Simulation summary

Compound	Symmetry	System	Functional	Remark	Result	lab value
Cr	Im-3m	-	DFT-LDA	doubtful	C44 106.2 GPa; ν (Hill average) 0.302; longitudinal acoustic velocity (polycrystalline average) 7.800 km/s; transverse sound velocity vt of the polycrystalline aggregate 4.154 km/s; elastic Debye temperature θD 624.1 K	C44 99 GPa (bcc, 298 K), Poisson's ratio 0.21 (293 K), longitudinal speed of sound 6850 m/s (A2 (bcc), 323 K), transverse speed of sound 3860 m/s, Debye temperature 630 K (bcc)
Ca3Pd6NiP4	C2/m	-	DFT (PBE)	-	magnetic moment 0.00 μ_B/atom	-
Cd3Ga2O6	R3m	-	DFT (PBEsol)	-	volume per atom 13.2 Å³ per atom	-
orthorhombic MoCaO₃	Cmcm	-1.5% biaxial strain in the (001) plane	DFT (PBEsol)	-	volume per atom 10.8 Å³ per atom	unstrained MoCaO3 (Pnma): volume 11.84 Å³/atom (diffraction)
monoclinic GaAlIn₂N₃As	Cm	-	PET-OMat-S (machine-learned potential)	-	volume per atom 15.9 Å³ per atom	-
monoclinic Pt₇TiSi₅Ge₃	Pm	-	DFT-LDA	-	volume per atom 15.3 Å³ per atom	-
monoclinic Mn₂SSe	C2/m	+0.8% uniaxial strain along [001]	HSE06 hybrid DFT	-	magnetic moment 0.00 μ_B/atom	-
orthorhombic Nb₃HfO₈	Immm	-	DFT (PBE)	-	crystallographic density Dx 6.644 g/cm³; avg. NN distance rNN 2.050 Å; lattice constant a 6.114 Å; b 6.866 Å; lattice constant c 6.968 Å; average distance from the Nb site to its 6 nearest neighbors 2.060 Å	-